First-principles data

| compound | symmetry | system | expt. | method | result |
|---|---|---|---|---|---|
| Bi₂InSbTe₆ | Pm, no. 6 | two-dimensional (2D) nanosheet, 2L | - | PBE+D3(BJ) | ⟨d_NN⟩ 3.022 Å; thickness t measured between outermost atomic centres 17.47 Å; average layer spacing d_avg 10.04 Å |
| BaPbSn₂S₄(0 1 0) surface | C2/m, no. 12 | d_slab = 4.2 Å | - | PET-OMat-S (machine-learned potential) | γ_surf 0.16 J/m² |
| Na3As-type Na₃Sb | - | - | formation enthalpy = -212.5 kJ/mol (solution calorimetry in 1 M HCl) | PET-OMAD-S (machine-learned potential) | enthalpy of formation -0.43 eV atom⁻¹ |
| PtPdSe₂S₂ | Pc, no. 7 | two-dimensional (2D) nanosheet, number of layers: 1 | - | HSE06@PBE | calculated energy gap 1.72 eV |